First-principles data

r2SCAN meta-GGA run on wolframite-type TaGaO4 (P2/c, monoclinic), Lu substitutional on Ta (Lu_Ta), 1 in 8 (remark: doubtful: two programs disagree under PBEsol) finished: total spin magnetic moment of the cell = 2 μB
GGA-PBEsol run on tetragonal Pt2IrCoSi2 (P-4m2, tetragonal) finished: volume per atom = 13.5 A^3/atom
r2SCAN meta-GGA run on rhombohedral Hf2GeSb (R3m, rhombohedral), Pb substitutional on Sb (Pb_Sb), 1 in 13 finished: substitutional energy = 1.59 eV
GGA-PBEsol run on ε-FeSi (P213), Zr substituting for Fe, 1 in 32 (remark: doubtful) finished: substitutional energy = 1.81 eV
GGA-PBEsol run on cubic FeCaSrBaO6 (F-43m, cubic), neutral H interstitial (H_i), 30-atom cell, from the pure elements finished: formation energy E_f = -1.90 eV
r2SCAN meta-GGA run on CrMo2C2 (C2/m) finished: polycrystalline P-wave velocity = 7.243 km/s, polycrystalline transverse sound velocity = 3.903 km/s, θD^el = 581.6 K
r2SCAN meta-GGA run on SrTl (Pm-3m), (110) surface, 11.4 Å film finished: work function Φ = 2.91 eV
r2SCAN meta-GGA run on tetragonal NbZr2Hf2N5 (I4mm, tetragonal) finished: unit-cell edge length a = 3.196 angstrom, lattice constant c = 22.75 angstrom, calculated density = 10.04 g/cm³, average nearest-neighbour interatomic distance = 2.231 angstrom, min. internuclear distance = 2.159 angstrom
GGA-PBEsol run on monoclinic Bi2In3Ba (C2/m, monoclinic), (001) slab, 7.9 Å film (remark: doubtful) finished: average DOS within approximately ±0.2 eV of the Fermi level = 0.399 states/eV per atom
GGA-PBEsol run on monoclinic Hg8Mg2SeS7Te2 (C2, monoclinic) finished: calculated band gap = 0.00 eV
r2SCAN meta-GGA run on Y3Pt12Ga (P4/mmm), neutral Pt vacancy (site 3 of 5), 32-atom cell, from the pure elements finished: formation energy E_f = 1.77 eV
r2SCAN+SOC run on tetragonal Pd4Rh2La2B (P4/mmm, tetragonal) finished: average DOS within approximately ±0.4 eV of the Fermi level = 0.190 states/eV per atom
GGA-PBEsol run on CuAlGe (F-43m), neutral Cu-on-Ge antisite, 24-atom cell, from the pure elements finished: formation energy E_f = 0.25 eV
GGA-PBEsol run on hexagonal CdKCO3F (P-6c2, hexagonal), neutral vacant O site (Va_O), 42-atom cell, from the pure elements finished: formation energy E_f = 4.06 eV
MS1 run on rhombohedral GaAuPd2Sc4 (R-3m, rhombohedral), (10-10) slab, 6.7 Å film finished: average DOS within approximately ±0.2 eV of the Fermi level = 0.625 states/eV per atom
r2SCAN meta-GGA run on monoclinic Nb2NiS4Se2 (C2/m, monoclinic), two-dimensional crystal, 2 layers finished: work function Φ = 5.47 eV
vdW-DF2 run on Ca6Mg3Cu10Au2Ga9 (P2), far pair (remark: doubtful: it includes the strain energy of another functional's geometry) finished: pair association energy (negative favors association) = -0.515 eV
OFR2 run on rhombohedral Bi2S2Te (R-3m, rhombohedral) finished: calculated direct gap Eg,dir = 1.382 eV
GGA-PBEsol run on NaCuF3 (Pnma) (remark: doubtful: it relaxed to a cell whose proportions differ from the given one's by over 8%) finished: bulk modulus B0 = 76 GPa
vdW-DF2 run on Y4InSnC2 (P-6m2), (11-20) surface, 8.9 Å film finished: work function Φ = 2.55 eV
r2SCAN meta-GGA run on cubic Bi3Zr4 (I-43d, cubic), Sb substitutional on Bi (Sb_Bi), 1 in 12 finished: average DOS within approximately ±0.4 eV of the Fermi level = 0.739 states/eV per atom
GGA-PBEsol run on tetragonal NiRh4 (I4/mmm, tetragonal), neutral vacant Rh site (Va_Rh) (next to 4 Ni and 8 Rh), 25-atom cell, Rh-rich finished: formation energy E_f = 1.90 eV
r2SCAN meta-GGA run on tetragonal AlCo3Y2Ge4 (P-4m2, tetragonal), In substitutional on Al (In_Al), 1 in 4 (remark: doubtful: the cells may be in different spin or electronic states, so their differences needn't come from the stated change) finished: average DOS within approximately ±0.4 eV of the Fermi level = 0.480 states/eV per atom, spin polarisation in the vicinity of the Fermi level = -10.54 %, total spin magnetic moment of the cell = 4.974 μB, largest local spin magnetic moment μ_spin = 1.538 μB
SG4 run on cubic Ge3P4 (P-43m, cubic), neutral vacant P site (Va_P), 28-atom cell, Ge-rich (remark: doubtful: it includes the strain energy of another functional's geometry) finished: formation energy E_f = 1.77 eV
PET-MAD-S 1.6 (machine-learned potential) run on monoclinic Sn3Si5C4Ge4 (Cm, monoclinic) finished: volume per atom = 17.3 A^3/atom
r2SCAN-L run on orthorhombic AlWO4 (Cmmm, orthorhombic), Au substitutional on W (Au_W), 1 in 4 (remark: doubtful: it includes the strain energy of another functional's geometry) finished: substitutional energy = 6.26 eV
vdW-DF-cx run on corundum-type V2O3, (10-11) slab, 7.9 Å film (remark: doubtful) finished: net magnetization = 0.36 μB/atom
GGA-PBEsol run on monoclinic VCa2O3 (C2/m, monoclinic), neutral vacant O site (Va_O) (next to 3 Ca and 3 V), 48-atom cell finished: total spin magnetic moment of the cell = 0.000 μB, largest local spin magnetic moment μ_spin = 2.063 μB
HISS run on trigonal Pd2IrTe6 (P-31m, trigonal), (10-10) slab, 12.3 Å film finished: average DOS within approximately ±0.2 eV of the Fermi level = 0.350 states/eV per atom
PET-OMAD-S (machine-learned potential) run on chalcopyrite AlCuSe2 finished: volume per atom = 21.3 A^3/atom [experimental value: volume = 21.54 Å³/atom (diffraction)]
r2SCAN meta-GGA run on zeta′-SnAu5, Fe substitutional on Sn (Fe_Sn), 1 in 4 (remark: doubtful) finished: average DOS within approximately ±0.4 eV of the Fermi level = 0.355 states/eV per atom, total spin magnetic moment of the cell = 3.63 μB
HSE06 hybrid DFT run on monoclinic WHfO5 (Pm, monoclinic), neutral vacant O site (Va_O) (site 5 of 10), 28-atom cell (remark: doubtful: the moment doesn't fit the electron count, so bands are partly filled on this k-mesh) finished: calculated largest gap near EF = 1.566 eV, calculated gap between the highest occupied and lowest unoccupied levels = 0.000 eV, total spin magnetic moment of the cell = 1 μB, largest local spin magnetic moment μ_spin = 0.834 μB